Computed values

| crystal | space group | case | lab value | functional | result |
|---|---|---|---|---|---|
| Mg2Zn2S3Se | No. 160 | at the lattice parameters of Cd2Zn2S3Se | - | B1WC | calculated smallest direct gap 2.615 eV |
| 10H-zinc sulfide | - | -0.75% (11-20) biaxial strain | unstrained ZnS (sphalerite, F-43m): band gap = 3.6 eV (at Γ) | DD-r2SCANH | calculated smallest direct gap 3.993 eV |
| PbCdS2 | No. 31 | at 1 gigapascals | - | DFT (r2SCAN) | calculated smallest direct gap 1.128 eV |
| ZnPb2I6 | No. 12 | - | - | hybrid DFT (HSE06) | calculated smallest direct gap 2.999 eV |
| nitrogen | No. 194 | at 1 gigapascals | N2 (Pa-3): optical gap = 8.5 eV (film, 6 K, VUV absorption) | rVV10 | calculated smallest direct gap 6.308 eV |
| lithium hydrogen selenide | No. 9 | uniaxial strain ε = -0.8% along [001] | - | hybrid DFT (HSE06) | calculated smallest direct gap 3.822 eV; energy relative to the unstrained cell 0.089 meV/atom; uniaxial stress, positive in tension -0.198 GPa |
| CaZn2WO6 | No. 146 | - | - | DD-r2SCANH | calculated smallest direct gap 5.339 eV |
| Na2CdSnSTe3 | No. 8 | - | - | rMGGAC | calculated smallest direct gap 1.056 eV |